Simulation summary

Q: What does AM05 give for MgHg4O5 (space group R3m)?
A: The computed Eg is 0.00 eV.

Q: What does HSE06@PBE give for alpha-quartz SiO2 (space group P3121) (+1% biaxial strain in the (0001) plane)?
A: The computed Eg is 7.47 eV.
When unstrained SiO2 (P3121) is measured, the band gap is 8.6 eV (XPS valence edge plus core-level electron energy loss onset).

Q: What does HSE give for a sheet of Zn2PBr?
A: The computed Eg is 1.23 eV.

Task: estimate the GGA-PBE result for In2SbAs (space group P3m1).
Answer: computed Eg 0.00 eV
In experiments on InAs0.50Sb0.50 (alloy, zinc blende, F-43m), the band gap is 0.11 eV (film, 5 K, magneto-infrared transmission).

Q: What does PET-OMAD-S (machine-learned potential) give for monoclinic Ag3Cu3Sn2 intermetallic (space group #6)?
A: The Voigt–Reuss–Hill shear modulus is 28.59 GPa and the Hill-averaged Young's modulus is 78.34 GPa.

Q: What does GGA-PBEsol give for tetragonal tin silicide SnSi9 (space group #82) (on the lattice of GeSi9)?
A: The orientationally averaged effective hole mass (harmonic average) is 0.217 mₑ.

Task: estimate the SevenNet-l3i5 (machine-learned potential) result for CuCo6 (space group Cmcm).
Answer: mean atomic volume 11.5 A^3/atom

Q: What does GGA-PBEsol give for rhombohedral PdCoOTe (space group #160) (on the lattice of PdCoOSe)?
A: The mean distance to the closest neighbouring atom is 2.023 Å and the Te-site bond length averaged over the 4 nearest neighbours is 2.439 Å.

Q: What does GGA-PBEsol give for β-iron monoboride (space group #62) (spins ferromagnetic)?
A: The mean atomic volume is 7.8 A^3/atom.
In experiments on FeB (Pnma), the volume is 8.23 Å³/atom (300 K, diffraction).

Task: estimate the MS2 result for B2 ZrRu.
Answer: mean atomic volume 17.1 A^3/atom
As measured, ZrRu (Pm-3m) has a volume of 17.21 Å³/atom (diffraction).

Task: estimate the GGA-PBE result for Sc5InN6 (space group P2/m) (-1% uniaxial strain along [010]).
Answer: distance from nitrogen to the furthest atom in its first coordination sphere 2.356 Å and mean transverse strain ε_trans 0.205 %

Task: estimate the LDA (VWN)+U result for BaFe2ZrO6 (space group R3).
Answer: maximum local spin moment 4.038 Bohr magnetons

Task: estimate the LDA result for cubic lithium zinc phosphide (space group #216) (on the lattice of LiZnAs).
Answer: Voigt–Reuss–Hill shear modulus 45.51 GPa, Hill-averaged Young's modulus 103.2 GPa, C11 107.2 GPa, C12 16.97 GPa and C44 45.78 GPa

Task: estimate the r2SCAN+rVV10 result for trigonal Ti2SeTe3 (space group #156).
Answer: density of states at the Fermi energy 0.160 states/eV per atom

Task: estimate the MACE-MPA-0 (machine-learned potential) result for rhombohedral cadmium zirconate (space group #161) (+1.5% uniaxial strain along [1-100]).
Answer: strain energy per atom 1.590 meV atom⁻¹ and longitudinal stress in uniaxial tension (+) or compression (−) 2.526 GPa

Q: What does r2SCAN+rVV10 give for Ta2Si4C5Ge (space group P3m1)?
A: The density of states within about 0.4 eV of the Fermi energy is 0.255 states/eV per atom.

Task: estimate the r²SCAN result for orthorhombic Mg3FeSi2O8 (space group #26).
Answer: maximum local spin moment 3.658 Bohr magnetons

Q: What does GLLB-SC give for an atomically thin sheet of Ge2SeTe?
A: The electron effective mass is 0.56 mₑ.

Task: estimate the GGA-PBE result for tetragonal strontium zirconium niobium oxide Sr2ZrNbO6 (space group #123) (at 4 GPa).
Answer: unit cell dimension a 4.083 Å, unit cell dimension c 8.185 Å, volumetric mass density 5.541 g/cm3, mean distance to the closest neighbouring atom 2.199 Å, shortest bond length from Sr to its first coordination sphere 2.881 Å and distance from strontium to the furthest atom in its first coordination sphere 2.900 Å

Task: estimate the GGA-PBE result for monoclinic Mn4Co4Si3Ge (space group #6).
Answer: unit cell dimension a 5.759 Å, unit cell dimension b 3.677 Å, unit cell dimension c 6.913 Å and ∠(a, c) of the conventional cell 90.40 degrees

Q: What does PBE+D3(BJ) give for tetragonal ZnCdAl intermetallic (space group #99)?
A: The computed Eg is 0.00 eV.

Q: What does r2SCAN+rVV10 give for trigonal Se (space group P3221) (-2% uniaxial strain along [0001]) (remark: doubtful: it relaxed to a cell whose proportions differ from the given one's by over 8%)?
A: The computed minimum vertical band gap is 1.524 eV.
In the lab, unstrained Se (P3221) shows a smallest direct gap of 1.95 eV (at an unstated temperature).

Q: What does GGA-PBE give for monoclinic sodium vanadium sulfide NaV2S4 (space group #10)?
A: The formation energy from the elements is -0.98 eV per atom.

Q: What does PBE+U give for an atomically thin sheet of HfTiAs2Br2 (+4% biaxial strain in its plane)?
A: The computed Eg is 1.58 eV.